At the GGA-PBEsol level, cubic TiAgCo4 [#216] (remark: doubtful) shows an average volume per atom of 12.2 A^3/atom.
According to PET-MAD-S 1.6 (machine-learned potential), rhombohedral BiGaF6 [#148] has an average volume per atom of 14.4 A^3/atom.
According to HISS, trigonal RbSnInCl6 [#149] has an average volume per atom of 34.1 A^3/atom.
According to r²SCAN, monoclinic NiPd3Ag [#15] has an average volume per atom of 14.7 A^3/atom.
At the HSE level, hexagonal MoN [#194] (under biaxial strain of +2.4% in the (11-20) plane) shows an average volume per atom of 10.1 A^3/atom. In the lab, unstrained MoN (P63mc) shows a volume of 10.01 Å³/atom (diffraction).
According to SevenNet-0 (machine-learned potential), monoclinic Ta4CO [#12] has an average volume per atom of 14.0 A^3/atom.
At the vdW-DF-cx level, rhombohedral TiV2C2 [#166] shows an average volume per atom of 10.5 A^3/atom.
At the BEEF-vdW level, trigonal Ta5WCN5 [#156] shows an average volume per atom of 11.0 A^3/atom.
At the SG4 level, tetragonal Ti2Rh [#139] (under biaxial strain of -1.2% in the (001) plane) shows an average volume per atom of 14.7 A^3/atom.
At the PET-OMAD-S (machine-learned potential) level, tetragonal Rb2Li2SeTe [#99] shows an average volume per atom of 28.5 A^3/atom.
At the r²SCAN level, hexagonal Ti2CuPdGa2 [#187] shows an average volume per atom of 14.8 A^3/atom.
At the LDA level, rhombohedral Ba2BiI [#166] shows an average volume per atom of 43.0 A^3/atom.
At the r2SCAN+SOC level, orthorhombic ordered Sn0.5Ge0.4Si0.1 [#44] shows an average volume per atom of 28.4 A^3/atom.
According to PET-OMAD-S (machine-learned potential), wurtzite InN [#186] has an average volume per atom of 15.5 A^3/atom. When it is measured, the volume is 15.39 Å³/atom (diffraction).
According to GGA-PBEsol, MgZnPbSnS4 [P2/m] (+2.4% uniaxial strain along [010]) has an average volume per atom of 20.8 A^3/atom.
At the vdW-DF-cx level, monoclinic Cu2Te2S [#12] (under biaxial strain of -1.5% in the (001) plane) shows an average volume per atom of 22.3 A^3/atom.
According to PET-OMat-S (machine-learned potential), tetragonal YCuRh2C [#123] has an average volume per atom of 14.4 A^3/atom.
According to r²SCAN, tetragonal In2BC2 [#139] has an average volume per atom of 13.5 A^3/atom.
At the AM05 level, Li2TlI3 [P-4m2] (at 4 GPa) shows an average volume per atom of 28.9 A^3/atom.
According to LDA, high-pressure orthorhombic FeP4 has an average volume per atom of 13.6 A^3/atom. Measurements on it find a volume of 14.13 Å³/atom (diffraction).
According to PET-OMat-S (machine-learned potential), monoclinic MgCdHgMnO4 [#8] (remark: not the ground state) has an average volume per atom of 15.3 A^3/atom.
According to HSE06+D3(BJ), rhombohedral Hf2NbSe6 [#148] has an average volume per atom of 22.2 A^3/atom.
According to HSE, rhombohedral MgZn4Se3Te2 [#160] (under biaxial strain of +1% in the (0001) plane) has an average volume per atom of 26.6 A^3/atom.
According to r²SCAN, rhombohedral Hf2IrNi3 [#166] has an average volume per atom of 14.3 A^3/atom.